Simulation summary

With r2SCAN+rVV10, we obtain for Sc₃TiO₆ in Ia-3, No. 206 (remark: the magnetic order is undecided) a maximum local moment m_max of 0.67 μ_B, a magnetic polarization J of 0.10 T and an energetic preference for ferromagnetism over the lowest-lying alternative ordering of 1 meV per magnetic atom.
With r2SCAN meta-GGA, we obtain for α-Fe₂O₃ in R-3c, No. 167 a maximum local moment m_max of 3.70 μ_B, a magnetic polarization J of 0.00 T and an energetic preference for ferromagnetism over the lowest-lying alternative ordering of -397 meV per magnetic atom. When it is measured, the ordered moment is 4.9 μB (hematite, for Fe, bulk) and the saturation magnetisation is 0.00314 T (hematite, weak moment from spin canting).
Calculations on Nb₃₆MnSi₂₃ in Pmm2, No. 25 with r2SCAN meta-GGA yield a maximum local moment m_max of 2.91 μ_B, a magnetic polarization J of 0.03 T, an abs(P(EF)) of 5 % and an energetic preference for ferromagnetism over the lowest-lying alternative ordering of 5 meV per magnetic atom.
With r2SCAN meta-GGA, we obtain for stannite Cu₂MnGeSe₄ a maximum local moment m_max of 4.26 μ_B, a magnetic polarization J of 0.00 T and an energetic preference for ferromagnetism over the lowest-lying alternative ordering of -11 meV per magnetic atom.
With r2SCAN meta-GGA, we obtain for Ti₅Nb₅Ge₆ in Amm2, No. 38 a maximum local moment m_max of 0.33 μ_B, a magnetic polarization J of 0.00 T, an abs(P(EF)) of 0.00 % and an energetic preference for ferromagnetism over the lowest-lying alternative ordering of -7 meV per magnetic atom.
With r2SCAN meta-GGA, we obtain for L12 Fe₃Ga in Pm-3m, No. 221 a maximum local moment m_max of 2.60 μ_B, a magnetic polarization J of 1.75 T, an abs(P(EF)) of 48 % and an energetic preference for ferromagnetism over the lowest-lying alternative ordering of 155 meV per magnetic atom. In experiments on Fe3Ga (Fm-3m), the ordered moment is 1.7 μB (for Fe).
Calculations on WCoSi in Pnma, No. 62 with r2SCAN meta-GGA (remark: the magnetic order is undecided) yield a maximum local moment m_max of 0.36 μ_B, a magnetic polarization J of 0.00 T, an abs(P(EF)) of 0.00 % and an energetic preference for ferromagnetism over the lowest-lying alternative ordering of -2 meV per magnetic atom.
With revTPSS, we obtain for Ho₃Co₄Ga₄ in Immm, No. 71 (remark: 4f moments left out) a maximum local moment m_max of 0.91 μ_B, a magnetic polarization J of 0.00 T, an abs(P(EF)) of 0.00 % and an energetic preference for ferromagnetism over the lowest-lying alternative ordering of -12 meV per magnetic atom.
Calculations on CuNi2O4 in P-1 with r2SCAN meta-GGA yield a maximum local moment m_max of 0.81 μ_B, a magnetic polarization J of 0.17 T and an abs(P(EF)) of 100 %.
With r2SCAN+U, we obtain for Sr₁₅Cu₈MgIr₈O₄₈ in P1, No. 1 a maximum local moment m_max of 1.14 μ_B, a magnetic polarization J of 0.05 T and an energetic preference for ferromagnetism over the lowest-lying alternative ordering of -30 meV per magnetic atom.
With r2SCAN meta-GGA, we obtain for UPt3 in P63/mmc a maximum local moment m_max of 1.75 μ_B, a magnetic polarization J of 0.31 T, an abs(P(EF)) of 77 % and an energetic preference for ferromagnetism over the lowest-lying alternative ordering of 15 meV per magnetic atom. Experiment gives it an ordered moment of 0.02 μB (MgCd3 type, for U, approximate value, neutron diffraction).
With r2SCAN meta-GGA, we obtain for Cr₅Al₂C₃ in R-3m, No. 166 a maximum local moment m_max of 1.64 μ_B, a magnetic polarization J of 0.00 T, an abs(P(EF)) of 0.00 % and an energetic preference for ferromagnetism over the lowest-lying alternative ordering of -63 meV per magnetic atom.